DFT results

Q: What does MACE-MPA-0 (machine-learned potential) give for Ga$_{4}$Te$_{2}$SeS [Pm]?
A: The formation energy is -0.41 eV atom⁻¹.

Q: What does LDA give for B1 CdO?
A: The cell volume per atom is 12.7 Å³ per atom.
In experiments on it, the volume is 12.94 Å³/atom (diffraction).

Task: estimate the PBEsol result for Cd7HgS8 [Cm].
Answer: a-axis length 13.46 Å, lattice constant b 8.266 Å, unit cell dimension c 7.160 Å, crystallographic density D$_{x}$ 5.185 g/cm3, average nearest-neighbor distance 2.526 Å and cell angle beta (conventional cell) 90.00 deg

Q: What does PW91 give for Ti$_{4}$C$_{3}$ [R3m] (+2% axial strain in the [0001] direction)?
A: The calculated E$_{g}$ is 0.00 eV.

Q: What does SevenNet-0 (machine-learned potential) give for Zn$_{2}$CuO$_{3}$ [P3m1]?
A: The G$_{VRH}$ is 27.89 GPa, the VRH-averaged elastic modulus E is 77.96 GPa, the elastic stiffness constant C$_{11}$ is 170.7 GPa, the elastic stiffness constant C$_{12}$ is 121.4 GPa, the elastic stiffness constant C$_{13}$ is 96.57 GPa and the elastic stiffness constant C$_{33}$ is 173.7 GPa.

Q: What does PBEsol give for Cd$_{3}$SSe$_{2}$ [P-3m1]?
A: The cell volume per atom is 21.5 Å³ per atom.

Q: What does HSE06@PBE give for In3Ga3WO12 [R3] (+2% biaxial strain in the (0001) plane)?
A: The calculated E$_{g}$ is 3.36 eV.

Q: What does PBEsol give for Zr$_{2}$SrBaO$_{6}$ [P4/mmm]?
A: The formation energy is -3.39 eV atom⁻¹.